compound & symmetry & expt. & theory & magnetic moment [μB per atom] \\
\hline
MnAg$_{2}$KBr$_{8}$ & P-1 & - & r2SCAN+U+rVV10 & 0.37 \\
UCoAs2 & P4/nmm & saturation moment per atom 0.45 μB & r2SCAN & 0.14 \\
Ti$_{2}$S$_{3}$ & C2/m & - & r2SCAN & 0.00 \\
CuGdAs$_{2}$ & P4/nmm & - & r2SCAN & 0.00 \\